{"compound": "monoclinic W2Mo2SSe7", "space_group": "Cm, No. 8", "system": "Va(Mo)^{0} center (site 1 of 2), calculated in a cell of 24 atoms", "method": "PBE+D3(BJ)", "mean outward shift of the defect site's first shell of neighbours [Å]": -0.013, "largest shift of a host atom [Å]": 0.500}
{"compound": "Ga4PAs2Sb", "space_group": "Pmm2", "method": "MACE-MPA-0 (machine-learned potential)", "bulk modulus [GPa]": 61}
{"compound": "tetragonal ZrGeO4", "space_group": "I-4m2, No. 119", "system": "(100)-oriented surface, 7.6-Å-thick slab", "method": "DFT-r2SCAN", "calculated smallest direct gap [eV]": 3.628}
{"compound": "trigonal IrPd3", "space_group": "P-3m1, No. 164", "method": "DFT (LDA)", "remark": "without LO-TO splitting", "top optical phonon [cm-1]": 232}
{"compound": "orthorhombic InGaP2", "space_group": "Pmn21, No. 31", "system": "Fe(Ga) center, 1 out of 8", "method": "DFT-PBEsol", "remark": "doubtful: the moment doesn't fit the electron count, so bands are partly filled on this k-mesh", "calculated widest gap near the Fermi level [eV]": 0.261, "calculated gap between filled and empty levels [eV]": 0.000, "expt.": "undoped Ga0.5In0.5P (alloy, F-43m): band gap 1.85 eV (direct)"}
{"compound": "monoclinic In3Ga3S2Se4", "space_group": "Cm, No. 8", "system": "isolated sheet, 1-layer-thick film", "method": "PBE+D3", "remark": "doubtful: it includes the strain energy of another functional's geometry", "energy of formation [eV/atom]": -0.5}
{"compound": "orthorhombic KRbSr2Cl6", "space_group": "Cmmm, No. 65", "method": "DFT-r2SCAN", "density [g/cm³]": 2.535, "mean distance to the nearest neighbour [Å]": 2.957, "lattice constant a [Å]": 10.86, "lattice constant b [Å]": 10.87, "lattice constant c [Å]": 5.688, "mean distance from Rb to its 8 nearest neighbours [Å]": 3.614}
{"compound": "AuPt", "system": "(110) thin film, ~8 Å thick, outermost Au replaced by Ti", "method": "DFT (LDA)", "calculated band gap [eV]": 0.0}
{"compound": "Sn5Ge3Si2", "space_group": "Cm", "method": "GFN1-xTB (tight binding)", "bulk modulus [GPa]": 66}
{"compound": "monoclinic Y2Sc2InGaN6", "space_group": "C2, No. 5", "method": "DFT (LDA)", "remark": "doubtful: it includes the strain energy of another functional's geometry", "energy of formation [eV/atom]": -1.7}
{"compound": "In8Te4Se3S", "system": "isolated sheet", "method": "DFT-HSE06", "remark": "doubtful", "ionization energy [eV]": 5.7}
{"compound": "trigonal Mn3Ti2NbP6", "space_group": "P-31m, No. 162", "method": "BLYP", "net moment [μB/atom]": 0.6}
{"compound": "trigonal AuCuSn2", "space_group": "P-3m1, No. 164", "method": "PET-MAD-S 1.6 (machine-learned potential)", "elastic constant C44 [GPa]": 31.18}
{"compound": "orthorhombic Ba2CuO3", "space_group": "Immm, No. 71", "method": "LDA+U", "density of states within about 0.2 eV of the Fermi level [states/eV per atom]": 0.119}
{"compound": "β-Sn-type InSb", "system": "(100)-oriented surface, 8.7-Å-thick slab", "method": "CHGNet 0.3.0 (machine-learned potential)", "surface energy [J/m2]": 0.1}
{"compound": "triclinic Ga4AlAsPSb3", "space_group": "P1, No. 1", "method": "DFT-r2SCAN", "volume [Å³/atom]": 26}
{"compound": "trigonal HfZrCN", "space_group": "P3m1, No. 156", "method": "DFT-PBEsol", "density of states within about 0.2 eV of the Fermi level [states/eV per atom]": 0.314, "mean Fermi velocity [10⁵ m/s]": 5.122}
{"compound": "orthorhombic Ag2S", "space_group": "Cmcm, No. 63", "system": "(010)-oriented surface, 6.9-Å-thick slab", "method": "DFT-PBE", "remark": "doubtful: it includes the strain energy of another functional's geometry", "surface energy [J/m2]": 0.1}
{"compound": "tetragonal W2Mo", "space_group": "I4/mmm, No. 139", "system": "(001)-oriented surface, 18.9-Å-thick slab", "method": "PW91", "density of states within about 0.2 eV of the Fermi level [states/eV per atom]": 0.794}
{"compound": "rhombohedral Hf4CN3", "space_group": "R-3m, No. 166", "method": "revPBE", "density of states within about 0.2 eV of the Fermi level [states/eV per atom]": 0.260}
{"compound": "orthorhombic Li2Ga", "space_group": "Cmcm, No. 63", "system": "Ge(Ga) center, 1 out of 12", "method": "vdW-DF2", "density of states within about 0.4 eV of the Fermi level [states/eV per atom]": 0.226}
{"compound": "rock-salt NaCl", "system": "Br(Cl) center, 1 out of 16", "method": "DFT-r2SCAN", "calculated widest gap near the Fermi level [eV]": 5.879, "calculated gap between filled and empty levels [eV]": 5.879, "expt.": "undoped NaCl (NaCl type, Fm-3m): band gap 8.5 eV"}
{"compound": "orthorhombic Ti2Mo2CN", "space_group": "Imm2, No. 44", "system": "(100)-oriented surface, 8.4-Å-thick slab", "method": "PET-OMat-S (machine-learned potential)", "surface energy [J/m2]": 1.9}
{"compound": "SnSiO4", "space_group": "I-4", "method": "DFT (LDA)", "calculated smallest direct gap [eV]": 3.548}
{"compound": "rhombohedral InSe", "space_group": "R3m, No. 160", "system": "isolated sheet, 1-layer-thick film", "method": "PBE+D3", "ionization energy [eV]": 6.0}
{"compound": "rhombohedral Al2CS", "space_group": "R3m, No. 160", "system": "(11-20)-oriented surface, 10.4-Å-thick slab", "method": "DFT-PBE", "mean distance to the nearest neighbour [Å]": 2.019, "distance between the film's outermost nuclei [Å]": 9.164, "shortest distance between two atoms [Å]": 1.848}
{"compound": "monoclinic Sc4AlN5", "space_group": "C2/m, No. 12", "method": "HSEsol", "calculated smallest direct gap [eV]": 2.346}
{"compound": "monoclinic SiO2", "space_group": "P21, No. 4", "method": "PBE0@PBE", "calculated smallest direct gap [eV]": 8.283, "expt.": "SiO2 (P42/mnm): optical gap 8.75 eV (single crystal, 290 K, optical absorption threshold)"}
{"compound": "Co3NiSi8", "space_group": "Pm-3m", "system": "neutral Co vacancy, 24-atom cell, from the pure elements", "method": "MACE-MPA-0 (machine-learned potential)", "defect formation energy [eV]": 3.0}
{"compound": "SnS2", "space_group": "Fd-3m", "system": "(001) surface, 7.8 Å film", "method": "DFT-r2SCAN", "mean distance to the nearest neighbour [Å]": 2.516, "distance between the film's outermost nuclei [Å]": 5.688, "shortest distance between two atoms [Å]": 2.466}
{"compound": "tetragonal SrAuSi3", "space_group": "I4mm, No. 107", "method": "vdW-DF-C09", "density of states within about 0.4 eV of the Fermi level [states/eV per atom]": 0.269}
{"compound": "monoclinic TaPt3S2Se6", "space_group": "Pm, No. 6", "method": "PBE+D3(BJ)", "lattice constant a [Å]": 8.229, "lattice constant b [Å]": 3.613, "lattice constant c [Å]": 8.260}